{"formula": "Hf₃CoCu₅", "sg": "P6̄2m", "xc": "r²SCAN+rVV10", "atomic volume [A^3/atom]": 15}
{"formula": "paradamite (Zn₂(AsO₄)(OH))", "xc": "DFT (r2SCAN)", "atomic volume [A^3/atom]": 12, "measured": "volume = 11.64 Å³/atom (diffraction)"}
{"formula": "ZrNbSi₂SbSe", "sg": "P4/nmm", "xc": "DFT (r2SCAN)", "atomic volume [A^3/atom]": 18}
{"formula": "NdNi₂Ge₂", "sg": "I4/mmm", "xc": "DFT (r2SCAN)", "atomic volume [A^3/atom]": 17}
{"formula": "NiAs-type vanadium monotelluride", "xc": "r²SCAN+rVV10", "atomic volume [A^3/atom]": 23, "measured": "volume = 20.61 Å³/atom (diffraction)"}
{"formula": "L12 VCo₃", "xc": "DFT (r2SCAN)", "atomic volume [A^3/atom]": 11, "measured": "VCo3 (P6/mmm): volume = 11.21 Å³/atom (diffraction)"}
{"formula": "Rb3PbLa4Ta5O21", "sg": "P21/m", "xc": "DFT (r2SCAN)", "atomic volume [A^3/atom]": 17}
{"formula": "LiPt₅Cu₃", "sg": "P3̄1m", "xc": "DFT (r2SCAN)", "atomic volume [A^3/atom]": 14}
{"formula": "Bi₂Mn(TeO₆)(SeO₄)₂", "sg": "P3̄1c", "xc": "r²SCAN+rVV10", "atomic volume [A^3/atom]": 14}
{"formula": "La₅Co₂₁B₃", "sg": "Cm", "xc": "DFT (r2SCAN)", "atomic volume [A^3/atom]": 14}
{"formula": "CaHgMo2O8", "sg": "I-4", "xc": "DFT (r2SCAN)", "atomic volume [A^3/atom]": 13}
{"formula": "LiTlIn2Se4", "sg": "R-3m", "xc": "r²SCAN+rVV10", "atomic volume [A^3/atom]": 24}